DFT results

Formula  Space group  System  Method  Remark  Result  measured
C15 GdPt₂  -  -  r²SCAN  -  volume 18.9 Å³/atom  volume 18.54 Å³/atom (diffraction)
trirutile cobalt(II) tantalate  -  -  r2SCANh  -  formation energy per atom -2.78 eV atom⁻¹  -
HI₃O₉Sr  P2₁/c, no. 14  on the r2SCAN structure  HSE  -  calculated band gap 4.56 eV  -
AlB2-type zirconium boride  -  -  revPBE+D3  -  isotropic shear modulus 254 GPa; E_iso 572 GPa; orientation-averaged Poisson's ratio 0.126; elastic constant C11 606 GPa; elastic constant C12 50.8 GPa; elastic constant C13 130 GPa  shear modulus 231.7 GPa (single crystal, 300 K, rectangular parallelepiped resonance), Young's modulus 450 GPa (ceramic), Poisson's ratio 0.144 (298 K), C11 568 GPa (hexagonal), C12 56.9 GPa (single crystal, 300 K), C13 121 GPa (hexagonal)
chalcopyrite CuInS2  I-42d  -  rVV10  without LO-TO splitting  highest optical phonon frequency at Γ 299 1/cm  highest zone-centre phonon 328 cm⁻¹ (infrared spectroscopy)
C14 YOs2  P63/mmc  -  HSE06+D3  -  volume 17.1 Å³/atom  -
Tl₂Te (thallous telluride)  C2/c, no. 15  -  MS2  -  volume 32.1 Å³/atom  volume 32.68 Å³/atom (293 K, diffraction)
H-phase CSTi₂  -  -  vdW-DF-cx  -  unit-cell edge length a 3.175 Å; unit-cell edge length c 11.179 Å  a = 3.21, c = 11.2 Å (hexagonal)